Simulation summary

We ran r2SCAN on trigonal Ti₃TaIn₂C₂ (P3m1, no. 156) and found that its electrical resistivity at 300 K is 23 micro-ohm cm.
When monoclinic ordered Mg₀.₂Zn₀.₈O (C2/m, no. 12) is calculated with DD-RSH-CAM, the calculated E_gap is 4.7 eV. In the lab, Mg0.2Zn0.8O (alloy, wurtzite, P63mc) shows an optical gap of 3.75 eV (film, 300 K, nominal composition, Mg fraction 0.1725 by EDX, Tauc plot of absorption).
We ran r2SCAN on tetragonal MgTaRh₂ (P4/mmm, no. 123) and found that its mean atomic volume is 16 Å³/atom.
When orthorhombic CaAuLi (Imm2, no. 44) is calculated with HSE06, the calculated E_gap is 0.0 eV. In the lab, CaAuLi (Pnma) shows a band gap of 0 eV (metallic, no gap).
We ran DSH on trigonal LiHf₂N₃ (P3̄m1, no. 164) and found that its calculated smallest valence-to-conduction band gap at the same k-point is 3.973 eV.
We ran MACE-MPA-0 (machine-learned potential) on tetragonal Y₂Hf₂Ru₃Ir (I4mm, no. 107) and found that its shear modulus (VRH average) is 70.27 GPa, its E_VRH is 183.7 GPa, its highest Γ-point phonon frequency of the simulation cell is 185.2 cm-1, its ΔE_mix vs. P4/mmm YHfIr₂ and P4/mmm YHfRu₂ is -25.14 meV/atom, its polycrystalline Poisson's ratio ν (Hill average) is 0.307 and its longitudinal acoustic velocity (polycrystalline average) is 4.676 km/s.
We ran r2SCAN on rhombohedral ordered In₀.₄Al₀.₆N (R3m, no. 160) (remark: doubtful) and found that its lattice thermal conductivity parallel to c (300 K) is 35.72 W/(m·K).
We ran HSE06 on CaVB4 (P6/mmm) and found that its mean atomic volume is 10 Å³/atom.
When tetragonal ZnNi₂Si₂ (I4/mmm, no. 139) is calculated with LDA, the calculated E_gap is 0.0 eV.
When trigonal W₅TiN₆ (P3m1, no. 156) is calculated with HSE06, the calculated E_gap is 0.0 eV.
We ran r2SCAN on trigonal ordered Sn₀.₂₅Si₀.₇₅ (P3m1, no. 156) (at 1 GPa) (remark: doubtful: the gap is so narrow that the bands may be crossed or inverted) and found that its calculated smallest valence-to-conduction band gap at the same k-point is 0.402 eV.
When ZrWC (P-62m) is calculated with r2SCAN, the average DOS within approximately ±0.2 eV of the Fermi level is 0.711 states/eV per atom.
We ran HSE06 on rhombohedral CdY₂SiO₆ (R3̄, no. 148) and found that its ρ is 5.920 g/cm^3, its mean NN distance is 1.930 angstrom, its lattice parameter a is 5.574 angstrom, its unit cell dimension c is 12.96 angstrom and its ⟨dNN⟩ (Y site, 3-fold coordination) is 2.222 angstrom.
We ran HSE06 on tetragonal cadmium indium telluride (I4/m, no. 87) and found that its softest optical mode frequency at q = 0 (negative if unstable) is 45.77 cm-1.
When monoclinic ordered Sn₀.₁₂₅Ge₀.₁₂₅Si₀.₇₅ (Pm, no. 6) (sheared by +1.5% between the [100] and [001] axes) is calculated with PBEsol, the softest optical mode frequency at q = 0 (negative if unstable) is 43.23 cm-1.
When tetragonal ordered Cd₀.₄Zn₀.₆Te (I4̄m2, no. 119) (sheared by +2.4% between the [100] and [001] axes) is calculated with bond-order (force field) (remark: without LO-TO splitting), the highest Γ-point phonon frequency is 237 cm-1.
When orthorhombic FePt₃B₂ (Fmm2, no. 42) (lattice fixed to that of FeNi₃B₂) is calculated with r2SCAN (remark: without LO-TO splitting), the highest Γ-point phonon frequency is 723 cm-1.
When monoclinic ordered Sc₀.₅In₀.₂₅Al₀.₂₅N (Pm, no. 6) is calculated with r2SCAN, the softest optical mode frequency at q = 0 (negative if unstable) is 118.6 cm-1.
When ScGaAlN3 (I4mm) (+4.5% biaxial strain in the (110) plane) is calculated with HSE06, the calculated E_gap is 2.0 eV.
We ran HISS on CoIr7 (Fm-3m) and found that its mean atomic volume is 14 Å³/atom.
When triclinic InPO₂S₂ (P1, no. 1) is calculated with SevenNet-0 (machine-learned potential), the shear modulus (VRH average) is 8.39 GPa, the E_VRH is 21.33 GPa, the polycrystalline Poisson's ratio ν (Hill average) is 0.271, the longitudinal acoustic velocity (polycrystalline average) is 2.987 km/s, the aggregate shear-wave velocity VS is 1.676 km/s and the ΘD (elastic) is 197.0 K.
When rhombohedral TiGe₃C₄ (R3m, no. 160) is calculated with HSE06, the calculated E_gap is 1.6 eV.
When cubic TiMo₂Pt (F4̄3m, no. 216) is calculated with r2SCAN, the calculated E_gap is 0.0 eV.
When tetragonal bismuth oxyselenide (I4/mmm, no. 139) is calculated with HSE06, the calculated E_gap is 1.1 eV.
When rhombohedral ordered ScZn₀.₇₅Mg₀.₂₅ (R3̄m, no. 166) is calculated with optPBE-vdW, the formation energy from the elements is -0.3 eV/atom.
We ran BLYP on LaPbSbO6 (P312) and found that its elastic constant C33 is 126.3 GPa, its elastic constant C44 is 48.14 GPa, its polycrystalline Poisson's ratio ν (Hill average) is 0.314, its longitudinal acoustic velocity (polycrystalline average) is 5.036 km/s, its aggregate shear-wave velocity VS is 2.621 km/s and its ΘD (elastic) is 347.4 K.
When TaNbPt10 (C2/m) is calculated with PBEsol, the mean atomic volume is 15 Å³/atom.
When Ca2ScRuO6 (Fm-3m) is calculated with LDA (remark: not the ground state; doubtful), the formation energy from the elements is -2.8 eV/atom.
When tetragonal BeZnTe₂ (I4̄2d, no. 122) is calculated with PET-MAD-S 1.6+D3(BJ) (machine-learned potential), the bulk modulus K is 53 GPa.
We ran PBEsol on tetragonal Hf₂Zr₂N₃ (I4/mmm, no. 139) and found that its electrical resistivity at 300 K is 31 micro-ohm cm.
When tetragonal MgZrIn₆ (P4/mmm, no. 123) is calculated with r2SCAN, the average DOS within approximately ±0.2 eV of the Fermi level is 0.456 states/eV per atom.
We ran PBEsol on tetragonal ordered BaSr₀.₅Ca₃.₅Mg (I4mm, no. 107) and found that its mean atomic volume is 41 Å³/atom.